Simulation summary

Formula  Symmetry  Case  Functional  Remark  Result  measured
MoN  P63/mmc  +3% biaxial strain in the (0001) plane  PET-OMat-S (machine-learned potential)  -  atomic volume 10.5 Å³/atom  unstrained MoN (P63mc): volume = 10.01 Å³/atom (diffraction)
monoclinic PtPdSe4  P2_1/c, no. 14  -  SCAN  -  calculated lowest direct band-gap energy E_dir 0.679 eV  -
rock-salt cesium fluoride  -  at 2 GPa  r²SCAN  -  unit-cell edge length a 5.886 Å; ρ 4.948 g cm⁻³; average nearest-neighbor distance 2.943 Å; d_min(Cs–first shell) 2.943 Å; longest Cs–X distance (X = first-shell neighbor) 2.943 Å; volumetric strain -6.270 %  CsF (B1, Fm-3m) at ambient pressure: density = 4.5 g/cm³; CsF (Fm-3m) at ambient pressure: a = 6.008 Å
hexagonal Gd3SnGe4  P-62c, no. 190  -  PBE+U  -  atomic volume 23.6 Å³/atom  -
hexagonal ZrReS2Te2  P-6m2, no. 187  at 1.5 GPa  r2SCAN+D3(BJ)  -  unit-cell edge length a 3.373 Å; c 13.40 Å; ρ 7.504 g cm⁻³; average nearest-neighbor distance 2.662 Å; d_min(S–first shell) 2.406 Å; longest S–X distance (X = first-shell neighbor) 2.406 Å  -
rhombohedral Co2PdNi  R-3m, no. 166  -3% biaxial strain in the (0001) plane  PBEsol  -  unit-cell edge length a 2.477 Å; c 50.36 Å; ρ 10.53 g cm⁻³; average nearest-neighbor distance 2.446 Å; d_min(Pd–first shell) 2.477 Å; longest Pd–X distance (X = first-shell neighbor) 2.852 Å  -
tetragonal NbW2Ge3Si3  I4mm, no. 107  +1% biaxial strain in the (100) plane  r2SCAN+rVV10  -  density of electronic states g(E) within roughly 0.2 eV on either side of the Fermi level 0.234 states/eV per atom  -
Al2PAs  R3m  -  PET-OMat-S+D3(BJ) (machine-learned potential)  -  C44 37.67 GPa; Poisson's ratio νH in the Hill approximation 0.276; HV (empirical estimate) 6.436 GPa; polycrystalline P-wave velocity 6.678 km/s; shear sound speed (polycrystalline) 3.713 km/s; Debye temperature from elastic constants 443.0 K  -
tetragonal ordered BaZr0.5Ti0.5O3  P4mm, no. 99  -1.5% biaxial strain in the (001) plane  rigid-ion Morse (force field)  doubtful  strain energy 6.889 meV per atom; ⟨σ∥⟩ (tension positive) -5.509 GPa  -
tetragonal BaPbGe2O6  P4/mmm, no. 123  -  MACE-MPA-0 (machine-learned potential)  -  lowest q = 0 optical phonon frequency ν_opt (minus sign if imaginary) 36.47 1/cm  -
tetragonal CuO (cupric oxide)  P4_2/mmc, no. 131  +1.2% uniaxial strain along [001]  PBE  -  ⟨ε⊥⟩ -0.520 %  -
orthorhombic MnZnPd2  Pmmm, no. 47  -  PBEsol  -  density of electronic states g(E) within roughly 0.2 eV on either side of the Fermi level 0.312 states/eV per atom; average electron speed at the Fermi level 6.298 10⁵ m/s; near-EF spin polarization -14.37 %; max. atomic spin moment ms 3.911 μB  -
LaYTa2O8  P2  +0.8% biaxial strain in the (001) plane  PBE  -  longest Ta–X distance (X = first-shell neighbor) 2.233 Å; ε⊥ (normal to the (001) plane) -0.549 %  -
monoclinic CoBi2MnO6  C2/c, no. 15  -  PBE+U  -  ΔEf -1.64 eV/atom  -
tetragonal TlGaSeTe  P4/mbm, no. 127  -  PBEsol  -  CBM effective mass 0.40 m_0  -
tetragonal HfSnS4  P-4m2, no. 115  -  PBEsol  doubtful  density of electronic states g(E) within roughly 0.2 eV on either side of the Fermi level 0.123 states/eV per atom  -
SrMn2As2  P-3m1  -  PBEsol  not the ground state  atomic volume 19.6 Å³/atom  -
orthorhombic TaTiMo2  Cmm2, no. 35  -  MACE-MPA-0 (machine-learned potential)  without LO-TO splitting  highest optical phonon frequency at Γ 211 1/cm  -
tetragonal LiCdPO4  I-4, no. 82  -1.6% biaxial strain in the (110) plane  MACE-MPA-0 (machine-learned potential)  -  atomic volume 13.6 Å³/atom  unstrained LiCdPO4 (Pna21): volume = 11.54 Å³/atom (diffraction)
1T-platinum diselenide  -  -  vdW-DF-C09  -  density of electronic states g(E) within roughly 0.2 eV on either side of the Fermi level 0.270 states/eV per atom; average electron speed at the Fermi level 4.372 10⁵ m/s; Voigt–Reuss–Hill shear modulus 33.19 GPa; Young's modulus (Voigt–Reuss–Hill average) 84.82 GPa; C11 174.1 GPa; C12 63.79 GPa  -
rhombohedral ordered In0.5Ga0.5AlO3  R3, no. 146  -  WC  -  calculated lowest direct band-gap energy E_dir 3.043 eV  -
hexagonal Tl3ClBr2  P-6m2, no. 187  -2.4% biaxial strain in the (0001) plane  rSCAN  doubtful  CBM effective mass 0.47 m_0  -
tetragonal Ba2ZnN2  I4/mmm, no. 139  -2% biaxial strain in the (100) plane  PBEsol  without LO-TO splitting  highest optical phonon frequency at Γ 668 1/cm  -
BeZnS2  P-6m2  -  LDA  -  CBM effective mass 0.27 m_0  -
orthorhombic VAlO3  Pnma, no. 62  -  PBE+U  -  max. atomic spin moment ms 1.949 μB  -
monoclinic ordered InGa0.5Al0.5Se3  Cm, no. 8  -  PBE  -  calculated lowest direct band-gap energy E_dir 1.209 eV  -
Ge3SnO8  C2/m  -  TPSS  -  calculated band-gap energy 1.53 eV  -
rhombohedral AgIn  R-3m, no. 166  -  LDA  -  density of electronic states g(E) within roughly 0.2 eV on either side of the Fermi level 0.326 states/eV per atom; average electron speed at the Fermi level 12.12 10⁵ m/s  -
W8CoNiSi2  P422  -3% biaxial strain in the (001) plane  PBEsol  -  atomic volume 13.6 Å³/atom  -
monoclinic W2MoS3Se3  Cm, no. 8  +1.5% biaxial strain in the (001) plane, other dimensions held  GLLB-SC  doubtful: the k-points may have missed a band edge, or a crossing of bands  calculated band-gap energy 1.24 eV  -
tetragonal ScHgInC2  P-4m2, no. 115  -  PBE  -  atomic volume 18.2 Å³/atom  -
hexagonal ordered Cd0.5Zn0.5O  P-6m2, no. 187  on the lattice of MgZnO2  r²SCAN  -  average nearest-neighbor distance 2.004 Å; average Cd-site bond length (5 nearest neighbors) 2.058 Å  -